PdNi<sub>2</sub>Cd<sub>3</sub> (space group P4/mmm, tetragonal)
functional: r²SCAN+rVV10
DOS near E<sub>F</sub> (about ±0.4 eV): 0.406 states/eV per atom

La<sub>2</sub>NiZnC (space group P4/mmm, tetragonal)
functional: SCAN+rVV10
DOS near E<sub>F</sub> (about ±0.4 eV): 0.759 states/eV per atom

MnGa4 (space group Im-3m), at 4 GPa
functional: r2SCAN
DOS near E<sub>F</sub> (about ±0.4 eV): 0.238 states/eV per atom
highest phonon frequency at q = 0 for the cell used in the calculation: 364.4 cm⁻¹
largest atomic spin magnetic moment: 1.786 Bohr magnetons
experiment: MnGa4 (cubic PtHg4 type, Im-3m) at ambient pressure: ordered moment 0.8 μB (for Mn, 1.5 K, neutron powder diffraction)

Cu<sub>10</sub>InSn (space group C2/m, monoclinic), (010) biaxial strain, ε = -2.4%
functional: r2SCAN
remark: doubtful
DOS near E<sub>F</sub> (about ±0.4 eV): 0.262 states/eV per atom

HfMoTiN<sub>3</sub> (space group P-3m1, trigonal)
functional: PBEsol
DOS near E<sub>F</sub> (about ±0.4 eV): 0.484 states/eV per atom
Voigt–Reuss–Hill shear modulus: 140.2 GPa
polycrystalline Young's modulus (Hill): 364.9 GPa
c<sub>11</sub>: 467.8 GPa
c<sub>12</sub>: 196.7 GPa
c<sub>13</sub>: 246.2 GPa

Sr<sub>2</sub>Zn<sub>4</sub>AlInSi<sub>2</sub> (space group C2, monoclinic)
functional: AM05
DOS near E<sub>F</sub> (about ±0.4 eV): 0.239 states/eV per atom

In<sub>2</sub>AlN<sub>2</sub>P (space group P3m1, trigonal)
functional: r²SCAN+SOC
DOS near E<sub>F</sub> (about ±0.4 eV): 0.050 states/eV per atom

SrIrGe<sub>3</sub> (space group Fmm2, orthorhombic)
functional: PBEsol
DOS near E<sub>F</sub> (about ±0.4 eV): 0.367 states/eV per atom

fcc lanthanum metal (space group Fm-3m, cubic)
functional: LDA
DOS near E<sub>F</sub> (about ±0.4 eV): 1.600 states/eV per atom

Sc<sub>2</sub>PdPtZn (space group Cm, monoclinic)
functional: rev-vdW-DF2
DOS near E<sub>F</sub> (about ±0.4 eV): 0.671 states/eV per atom

NiCuP<sub>2</sub> (space group P-3m1, trigonal)
functional: HSE06
DOS near E<sub>F</sub> (about ±0.4 eV): 0.220 states/eV per atom

Y2SiTe (space group C2/m)
functional: HSE12
DOS near E<sub>F</sub> (about ±0.4 eV): 0.189 states/eV per atom

Ba<sub>8</sub>PdPtP<sub>2</sub> (space group C2/m, monoclinic)
functional: HSE06
DOS near E<sub>F</sub> (about ±0.4 eV): 0.567 states/eV per atom
Voigt–Reuss–Hill shear modulus: 5.07 GPa
polycrystalline Young's modulus (Hill): 13.54 GPa
highest phonon frequency at q = 0 for the cell used in the calculation: 209.9 cm⁻¹
Poisson's ratio (Hill): 0.335
polycrystalline P-wave velocity: 2.228 km s⁻¹

Ba<sub>4</sub>MgZn<sub>3</sub>Ge<sub>4</sub> (space group I-42m, tetragonal)
functional: r2SCAN
DOS near E<sub>F</sub> (about ±0.4 eV): 0.151 states/eV per atom

FeB-type hafnium monosilicide
functional: r2SCAN
DOS near E<sub>F</sub> (about ±0.4 eV): 0.255 states/eV per atom

TaIrPtAl (space group R3m, rhombohedral), same cell size and shape as TaIrCoAl
functional: HSE06
DOS near E<sub>F</sub> (about ±0.4 eV): 0.625 states/eV per atom

Fe<sub>3</sub>O<sub>4</sub> (triiron tetraoxide) (space group Fd-3m, cubic), under an applied pressure of 5 GPa
functional: PBEsol
DOS near E<sub>F</sub> (about ±0.4 eV): 0.843 states/eV per atom
DOS spin polarization near E<sub>F</sub>: -93.05 %
largest atomic spin magnetic moment: 3.114 Bohr magnetons
experiment: Fe3O4 (Fd-3m) at ambient pressure: ordered moment 3.6 μB (single crystal, for Fe, 298 K, B (octahedral) site, possibly 1.2% Ti, room temperature uncertain)

Mn<sub>4</sub>Rh<sub>4</sub>BiSb<sub>3</sub> (space group P-43m, cubic)
functional: HSE03
DOS near E<sub>F</sub> (about ±0.4 eV): 0.538 states/eV per atom
DOS spin polarization near E<sub>F</sub>: -3.24 %
largest atomic spin magnetic moment: 4.365 Bohr magnetons
ΔH<sub>mix</sub> relative to MnRhSb (F-43m) and MnRhBi (F-43m): 1.654 meV per atom

Sc<sub>4</sub>Au<sub>6</sub>CuPd (space group I4mm, tetragonal)
functional: vdW-DF3-opt2
DOS near E<sub>F</sub> (about ±0.4 eV): 0.392 states/eV per atom

HfTaSeTe<sub>3</sub> (space group P1, triclinic)
functional: HSE06+D3(BJ)
DOS near E<sub>F</sub> (about ±0.4 eV): 0.383 states/eV per atom

VAu4 (space group C2/m)
functional: PBEsol
DOS near E<sub>F</sub> (about ±0.4 eV): 0.763 states/eV per atom
largest atomic spin magnetic moment: 2.022 Bohr magnetons
experiment: VAu4 (I4/m): ordered moment 1 μB (for V, pulsed-field magnetization)

B2 RuHf (space group Pm-3m)
functional: HSE06
DOS near E<sub>F</sub> (about ±0.4 eV): 0.142 states/eV per atom

Ta<sub>6</sub>Cr<sub>2</sub>FeCo<sub>3</sub> (space group Immm, orthorhombic)
functional: HSE06
DOS near E<sub>F</sub> (about ±0.4 eV): 0.460 states/eV per atom
DOS spin polarization near E<sub>F</sub>: 55.06 %
largest atomic spin magnetic moment: 2.152 Bohr magnetons

Ni<sub>2</sub>PtFe (space group P4/mmm, tetragonal)
functional: PBEsol
DOS near E<sub>F</sub> (about ±0.4 eV): 0.933 states/eV per atom
DOS spin polarization near E<sub>F</sub>: -52.22 %
highest phonon frequency at q = 0 for the cell used in the calculation: 277.2 cm⁻¹
largest atomic spin magnetic moment: 3.026 Bohr magnetons
ΔH<sub>mix</sub> relative to Ni<sub>3</sub>Fe (Pm-3m) and Pt<sub>3</sub>Fe (Pm-3m): -40.15 meV per atom